Simulation summary

compound, space group, case, measured, method, mean atomic volume [Å^3/atom]
Sc2YAlN4, C2/m, -, -, GGA-PBE, 11.7
2H-Se2W, -, uniaxial strain ε = +1% along [1-100], unstrained Se2W (P63/mmc): volume 20.26 Å³/atom (diffraction), PBE+D3(BJ), 20.0
GeO4Zr, "Cmmm, no. 65", uniaxial strain ε = +1% along [100], unstrained GeO4Zr (I41/a): volume 10.41 Å³/atom (diffraction), PET-OMAD-S (machine-learned potential), 11.2
Ge2SbScTe5, "P3m1, no. 156", (0001)-plane biaxial strain: +1.2%, -, DFT-LDA, 28.2
Sn2Sb2Se5, Cm, -2% uniaxial strain along [100], -, GGA-PBE, 29.0
cadmium chloride (CdCl2), "R-3m, no. 166", -, volume 24.94 Å³/atom (diffraction), PBE+D3(BJ), 25.0
ZrTiSn2Te8, P2/m, +1.6% biaxial strain in the (100) plane, -, DFT-LDA, 30.1
lead magnesium sulfide (PbMg4S5), "I4/mmm, no. 139", -, -, PET-MAD-S 1.6 (machine-learned potential), 19.9
intermetallic PtNiCu2Al4, "Pmmm, no. 47", (001)-plane biaxial strain: +1%, -, r²SCAN, 13.1
intermetallic Ag3Cu2NiSn2, "Pm, no. 6", -, -, PET-OMat-S (machine-learned potential), 16.8
TiHfCN, R3m, -, -, GGA-PBE, 11.1
NaCl-type AsSc, -, (001)-plane biaxial strain: +2%, unstrained AsSc (Fm-3m): volume 20.39 Å³/atom (diffraction), r²SCAN, 21.3
intermetallic TiTa2W3, "P2/m, no. 10", (100)-plane biaxial strain: -1.2%, -, GGA-PBE, 16.6
GeLi2O3, "Cmc2_1, no. 36", (010)-plane biaxial strain: -0.5%, unstrained GeLi2O3 (Cmc21): volume 10.66 Å³/atom (diffraction), GGA-PBE, 10.9
intermetallic Rh6PtNi, "P-6m2, no. 187", -, -, MACE-MPA-0 (machine-learned potential), 14.0
Sr2CaO3, P-3m1, -2.4% biaxial strain in the (0001) plane, -, revPBE+D3, 15.6
AsB6N5, "Amm2, no. 38", -, -, GFN1-xTB (tight binding), 9.6
AuInSn3, Cc, +1% biaxial strain in the (100) plane, -, GGA-PBE, 26.4
hafnium niobium nitride (HfNb4N5), "I4/mmm, no. 139", uniaxial strain ε = +1.5% along [001], -, MACE-MPA-0 (machine-learned potential), 11.3
D022 Al3Ta, -, uniaxial strain ε = -1% along [110], "unstrained Al3Ta (I4/mmm): volume 15.75 Å³/atom (293 K, diffraction)", DFT-LDA, 15.0
SnPtCo2O4, C2/m, +0.8% biaxial strain in the (001) plane, -, PET-OMAD-S (machine-learned potential), 10.9
cobalt nickel silicide (Co2Ni3Si10), "Immm, no. 71", uniaxial strain ε = +1.5% along [100], -, SevenNet-l3i5 (machine-learned potential), 13.1
GeN2Zn, "Pmn2_1, no. 31", -, GeN2Zn (Pna21): volume 11.40 Å³/atom (diffraction), GGA-PBEsol, 11.6
AgCl4Sb, "C2/m, no. 12", (100)-plane biaxial strain: +3%, -, vdW-DF-cx, 27.6
ordered CdSe0.5S0.5, "P-4m2, no. 115", -, -, PET-MAD-S 1.6+D3(BJ) (machine-learned potential), 26.6
ordered In0.8Al0.2As, "Cm, no. 8", -, -, PET-OMAD-S (machine-learned potential), 27.1
B6P, R-3m, -, -, GGA-PBE, 8.8
Pb2Se2SnTe, "I4mm, no. 107", uniaxial strain ε = -2.25% along [100], -, GGA-PBE, 31.4
hcp Ni, "P6_3/mmc, no. 194", -, Ni (Fm-3m): volume 10.94 Å³/atom (diffraction), GGA-PBE, 10.9
SnGeS2, P4/mmm, -, -, PET-MAD-S 1.6 (machine-learned potential), 22.4
Cl6TeTl2, "Fm-3m, no. 225", (001)-plane biaxial strain: -0.75%, unstrained Cl6TeTl2 (Fm-3m): volume 28.68 Å³/atom (diffraction), DFT-LDA, 25.2
GeSi2C2, R3m, at 4.5 GPa, -, GFN1-xTB (tight binding), 13.0